PBE+D3(BJ) predicts that CuPt-ordered Ga₀.₅Al₀.₅As in R3m, no. 160 (+3% uniaxial deformation along [1-100]) has a volume per atom of 23.2 Å^3/atom.

DFT-PBE gives ordered PbS₀.₅Te₀.₅ in R-3m, no. 166 a volume per atom of 31.0 Å^3/atom.

DFT-r2SCAN predicts that Pb3HfZr2O9 in Cmmm has a volume per atom of 14.3 Å^3/atom.

PBE+U predicts that Fe₆ZnO₈ in Fm-3m, no. 225 has a volume per atom of 14.0 Å^3/atom.

rigid-ion Morse (force field) predicts that Ba₂SrTi₃O₉ in Cmmm, no. 65 (at p = 5 GPa) has a volume per atom of 12.2 Å^3/atom.

SevenNet-0 (machine-learned potential) gives Ti₂CrN₃ in P-3m1, no. 164 (+1.5% uniaxial deformation along [0001]) a volume per atom of 9.6 Å^3/atom.

When SnS (Pnma) is measured, the volume is 24.31 Å³/atom (diffraction). DFT (LDA) predicts that SnS in P4/nmm has a volume per atom of 23.7 Å^3/atom.

PET-MAD-S 1.6+D3(BJ) (machine-learned potential) predicts that ordered AlTe₀.₅Se₀.₂₅S₀.₂₅ in P3, no. 143 has a volume per atom of 27.2 Å^3/atom.

DFT-PBEsol predicts that MnNiTi2O6 in R3 has a volume per atom of 10.1 Å^3/atom.

r²SCAN+rVV10 predicts that Li₄HfCO₆ in C2, no. 5 has a volume per atom of 10.5 Å^3/atom.

DFT-PBEsol predicts that ordered In₀.₅Sc₀.₅N in P3m1, no. 156 has a volume per atom of 14.8 Å^3/atom.

PBE+U predicts that LiNiNbO₄ in P4₃22, no. 95 has a volume per atom of 11.2 Å^3/atom.

PET-OMat-S (machine-learned potential) predicts that Ba₂LaTaO₆ in Pmm2, no. 25 has a volume per atom of 18.7 Å^3/atom.

DFT-r2SCAN gives Pb₂CaMoO₆ in Fm-3m, no. 225 a volume per atom of 14.1 Å^3/atom.

GFN1-xTB (tight binding) predicts that WTi₃CN₃ in P3m1, no. 156 (+0.5% uniaxial deformation along [11-20]) has a volume per atom of 9.7 Å^3/atom.

SevenNet-l3i5 (machine-learned potential) gives KTlBr₂ in P-3m1, no. 164 a volume per atom of 38.7 Å^3/atom.

DFT-PBEsol predicts that ordered Al₀.₂₅Ga₀.₇₅P in P-43m, no. 215 has a volume per atom of 20.2 Å^3/atom.

MACE-MPA-0 (machine-learned potential) gives Ru₃Rh in R-3m, no. 166 a volume per atom of 14.1 Å^3/atom.

GFN1-xTB (tight binding) predicts that Co₃NiSi₄ in R3, no. 146 has a volume per atom of 11.7 Å^3/atom.

PBE+D3 predicts that RbCaInP₂ in P-4m2, no. 115 has a volume per atom of 33.5 Å^3/atom.

DFT-PBEsol gives Zn2AsI in R-3m a volume per atom of 21.6 Å^3/atom.

PET-MAD-S 1.6 (machine-learned potential) gives ordered Ta₀.₂Nb₀.₈N in Cm, no. 8 a volume per atom of 10.9 Å^3/atom.

MACE-MPA-0 (machine-learned potential) predicts that IrCuAl in P3m1, no. 156 has a volume per atom of 13.7 Å^3/atom.

DFT-PBE predicts that TaRuIrCo in Pmmm (+2.4% uniaxial strain along [010]) has a volume per atom of 14.2 Å^3/atom.

PET-OMat-S (machine-learned potential) predicts that GaAlN2 in P3m1 (P3m1 order with 50% unlike pairs) has a volume per atom of 11.2 Å^3/atom.

MACE-MPA-0 (machine-learned potential) predicts that ordered Mg₀.₅Zn₀.₅S in R3m, no. 160 has a volume per atom of 21.7 Å^3/atom.

PET-MAD-S 1.6 (machine-learned potential) predicts that GaAlNP in Cm, no. 8 (-3% (010) biaxial strain) has a volume per atom of 14.4 Å^3/atom.

MACE-MPA-0 (machine-learned potential) gives SrMg3 in P63/mmc (+2.25% biaxial strain in the (0001) plane) a volume per atom of 30.9 Å^3/atom.

SevenNet-l3i5 (machine-learned potential) predicts that ZnGePAs in I2₁2₁2₁, no. 24 (-2% uniaxial deformation along [010]) has a volume per atom of 21.8 Å^3/atom.

MACE-MPA-0 (machine-learned potential) predicts that Ga₅Al₂P₂As₅ in R3m, no. 160 has a volume per atom of 22.8 Å^3/atom.

SevenNet-l3i5 (machine-learned potential) predicts that Mg2Zn2S3Se in P3m1 has a volume per atom of 22.6 Å^3/atom.

DFT-PBEsol predicts that TlGaPAs in Pmm2, no. 25 (+1% uniaxial deformation along [001]) has a volume per atom of 24.8 Å^3/atom.